Computed values

Crystal & Space group & Method & Result & measured \\
\hline
Ag$_3$Mo$_3$F$_{22}$ & P4/m & r2SCAN+U & density 3.57 g/cm³; energy above competing phases 52 meV/atom; states at Fermi level 0.15 per eV per atom & - \\
B4Os5Zn & P3m1 & PBE & density 15.59 g/cm³; energy above competing phases 26 meV/atom; cohesive energy 6.98 eV/atom; states at Fermi level 0.28 per eV per atom & - \\
HfPd2Cd & Fm-3m & r2SCAN & density 12.09 g/cm³; cohesive energy 4.53 eV/atom; states at Fermi level 0.51 per eV per atom & - \\
LiAgB$_2$O$_4$ & P1 & r2SCAN+rVV10 & shear modulus 28.5 GPa; Young's modulus 74.6 GPa & - \\
RbPb$_2$Ta$_3$O$_{10}$ & P4/mmm & r2SCAN+rVV10 & volume 14.7 Å³/atom & - \\
NaH & Fm$\bar{3}$m & PBE & energy of formation -0.20 eV/atom & formation enthalpy = -56.3 kJ/mol (at 298 K, from a table of selected values) \\
SrY2ThO6 & P3m1 & r2SCAN & theoretical band gap 4.10 eV & - \\
ZrMn$_2$P$_2$ & I4/mmm & r2SCAN & theoretical band gap 0.00 eV & - \\
Hg4I7Br & Pmm2 & r2SCAN+D3 & energy of formation -0.36 eV/atom & - \\
LuSbO$_4$ & P2$_1$/c & PBE & energy of formation -2.28 eV/atom & - \\
HfVCoAl & F$\bar{4}$3m & PBE & net moment 0.75 μB/atom & - \\
Ti$_3$SiC$_2$ MAX phase & - & PBE & density 4.48 g/cm³; energy above competing phases -25 meV/atom; cohesive energy 6.86 eV/atom; states at Fermi level 0.36 per eV per atom & density = 4.52 g/cm³ (theoretical (X-ray) density) \\
Si$_3$As$_4$ & I$\bar{4}$2m & the learned potential PET-MAD, at its own relaxed structure and not DFT's & volume in a learned potential, at its own relaxed structure 22.10 Å³ per atom; formation energy in a learned potential, at its own relaxed structures -0.032 eV per atom; energy above rivals in a learned potential, at its own relaxed structures 77 meV per atom & - \\
SmMgIn & P-62m & r2SCAN & density 6.07 g/cm³; energy above competing phases -97 meV/atom; states at Fermi level 0.13 per eV per atom & - \\
GaAl3N4 & I-42m & r2SCAN & density 4.03 g/cm³; energy above competing phases 19 meV/atom; cohesive energy 5.46 eV/atom & - \\
CuMg9O10 & P-3m1 & PBE & energy of formation -2.43 eV/atom & - \\